Relaxed structures from a DFT study of cubic BN (F-43m) with Si on 6.25% of the B sites (5.3×10²¹ cm⁻³); periodic array of neutral dopants, at the undoped r2SCAN lattice

They can include metastable forms, forms that only their symmetry keeps from distorting, and reference structures, such as a clean host or a free molecule. Many lattices were held, and may come from another functional.

A doped cell (B15SiN16), relaxed in r2SCAN on the undoped crystal's lattice:
{"group": "I-43m", "cell": {"a": 7.219}, "sites": [["B", "6b", 0, 0, 0.5], ["B", "24g", 0.0001, 0.2539, 0.2539], ["N", "8c", 0.1347, 0.1347, 0.1347], ["N", "24g", 0.1236, 0.1236, 0.6246], ["Si", "2a", 0, 0, 0]]}
